First-principles data

Within r2SCAN+D3(BJ), WZ indium(III) phosphide (+1.5% shear strain between [0001] and [1-100]) is found to have a CBM effective mass of 0.08 m₀. When InP (P63mc) is measured, the electron mass is 0.078 m_e (nanostructure, along c, magneto-photoluminescence up to 29 T).
Within TM, Sn2Ta2O7 in C2/m (+1% biaxial strain in the (001) plane) is found to have a calculated E_gap of 1.79 eV.